Computed values

| crystal | space group | system | method | driving force to decompose in water at pH 1 and 0.7 V [eV per atom] | share of its atoms other than O and H that dissolve or leave as gas at pH 1 and 0.7 V [%] | volume of the solids with oxygen that it turns into at pH 1 and 0.7 V, over its own |
|---|---|---|---|---|---|---|
| AgAu11In4Pd20Ti4 | P2/m, no. 10 | pH: 1 | a Pourbaix diagram (r2SCAN, with tabulated energies of ions and oxides) | 0.67 | 22 | 0.0 |